formula & symmetry & system & observed & method & remark & result \\
\hline
ThFe$_2$ & No. 227 & AFM stacking of FM (001) layers & - & PBEsol & - & ρ 12.32 g/cm³; mean NN distance 2.650 Å \\
Ta$_3$NbC$_4$ & No. 65 & +1.5% uniaxial deformation along [001] & - & PBE & - & a-axis length 6.302 Å; cell parameter along the b axis 8.952 Å; cell length c 3.212 Å; ρ 12.53 g/cm³; mean NN distance 2.236 Å; shortest bond length from Nb to its first coordination sphere 2.248 Å \\
Pt$_2$Ge & No. 194 & - & - & PBEsol & - & cell volume per atom 15.3 Å^3/atom \\
MgCdZn$_3$S$_5$ & No. 160 & - & - & PBE+D4 & - & formation enthalpy -0.97 eV/atom \\
BiSb$_3$Se$_2$Te$_4$ & No. 160 & +3% (0001) biaxial strain & - & PET-MAD-S 1.6+D3(BJ) (machine-learned potential) & - & cell volume per atom 32.0 Å^3/atom \\
CuPt-ordered Ga2PAs & R3m & - & - & PET-OMat-S+D3(BJ) (machine-learned potential) & without LO-TO splitting & top zone-centre optical mode 352 cm^-1 \\
MnCoPd$_3$Ni$_3$ & No. 115 & under uniaxial strain of +2% in the [001] direction, other dimensions fixed & - & SevenNet-l3i5 (machine-learned potential) & - & energy difference ΔE with respect to the unstrained lattice 3.739 meV atom⁻¹; longitudinal stress in uniaxial tension (+) or compression (−) 4.541 GPa \\
FeNiC$_2$O$_6$ & No. 148 & - & - & MACE-MPA-0 (machine-learned potential) & not the ground state & Voigt–Reuss–Hill shear modulus 49.02 GPa; polycrystalline Young's modulus (Hill) 128.6 GPa; stiffness matrix element C11 230.8 GPa; stiffness matrix element C12 97.72 GPa; stiffness matrix element C13 65.69 GPa; stiffness matrix element C33 144.9 GPa \\
MoSiC$_2$ & No. 186 & -1% (10$\bar{1}$0) biaxial strain & - & PBEsol & - & cell volume per atom 11.4 Å^3/atom \\
rutile SnO2 & P42/mnm & +0.5% biaxial strain in the (001) plane & unstrained SnO2 (P42/mnm): volume = 11.92 Å³/atom (diffraction) & PET-MAD-S 1.6 (machine-learned potential) & - & cell volume per atom 12.2 Å^3/atom \\
SnGe4Si & P21 & - & - & MACE-MPA-0 (machine-learned potential) & - & formation enthalpy 0.03 eV/atom \\
barium aluminum niobate (Ba$_2$AlNbO$_6$) & No. 123 & - & - & HSEsol & - & calculated smallest valence-to-conduction band gap at the same k-point 1.974 eV \\
Hf4CN3 & R-3m & - & - & PBEsol & - & cell volume per atom 11.6 Å^3/atom \\
Ge$_4$SSe$_3$ & No. 6 & - & - & vdW-DF2 & - & electron effective mass m* 0.28 m₀ \\
strontium tellurite (SrTeO$_3$) & No. 11 & same cell size and shape as BaTeO$_3$ & - & r2SCANh & - & calculated smallest valence-to-conduction band gap at the same k-point 3.503 eV \\
cubic barium zirconium oxide & - & +2.4% (110) biaxial strain & unstrained BaZrO3 (cubic perovskite, Pm-3m): highest zone-centre phonon = 516 cm⁻¹ (single crystal, infrared reflectivity with Kramers-Kronig analysis) & rigid-ion Morse (force field) & without LO-TO splitting & top zone-centre optical mode 799 cm^-1 \\
YScGa$_2$O$_6$ & No. 14 & - & - & PBEsol & - & shortest bond length from O to its first coordination sphere 1.835 Å; distance from oxygen to the furthest atom in its first coordination sphere 2.249 Å \\
Co$_3$Ni$_2$Ru & No. 164 & - & - & rev-vdW-DF2 & - & cell volume per atom 11.3 Å^3/atom \\
KCoO$_4$ & No. 88 & - & - & AM05 & doubtful & orientationally averaged effective hole mass (harmonic average) 5.591 m₀ \\
Li$_3$AgCl$_3$Br & No. 107 & +1% uniaxial deformation along [110] & - & HSE06@PBE & - & calculated energy band gap 3.73 eV \\
SnSi$_7$ & No. 146 & - & - & PET-MAD-S 1.6 (machine-learned potential) & - & formation enthalpy 0.25 eV/atom \\
LaYCo$_4$Au$_4$As$_4$ & No. 6 & -1% uniaxial deformation along [100] & - & PBEsol & - & cell volume per atom 16.7 Å^3/atom \\
Li$_4$MnCo$_3$O$_8$ & No. 166 & - & - & optB88-vdW & - & largest local magnetic moment (spin contribution) 2.115 μB \\
Si$_7$C$_6$Ge & No. 160 & at p = 1 GPa & - & LDA & doubtful & DOS near E$_F$ (about ±0.4 eV) 0.129 states/eV per atom \\
cubic antiperovskite Na$_3$OI & - & +2.4% (001) biaxial strain & - & PBE & - & cell volume per atom 22.0 Å^3/atom \\
Zn$_4$GeSiO$_8$ & No. 156 & - & - & PBEsol & without LO-TO splitting & top zone-centre optical mode 887 cm^-1 \\
MnPt$_2$Pd$_9$ & No. 164 & - & - & LDA & - & largest local magnetic moment (spin contribution) 3.836 μB \\
Co$_2$PdSi$_6$ & No. 164 & - & - & PBEsol & - & DOS near E$_F$ (about ±0.2 eV) 0.251 states/eV per atom \\
NbW$_2$Mo & No. 6 & at p = 2 GPa & - & r2SCAN & - & distance from molybdenum to the furthest atom in its first coordination sphere 2.785 Å; volume change -0.724 % \\
GaSnC$_2$ & No. 166 & at p = 7.5 GPa & - & r2SCAN & - & DOS near E$_F$ (about ±0.2 eV) 0.425 states/eV per atom; average electron speed at the Fermi level 6.479 10⁵ m/s \\
InAl2P3 & P3m1 & - & - & LDA & - & bulk modulus B$_0$ 83 GPa \\
FeCo$_3$ & No. 47 & +2% uniaxial deformation along [010] & - & PBEsol & - & cell volume per atom 10.6 Å^3/atom \\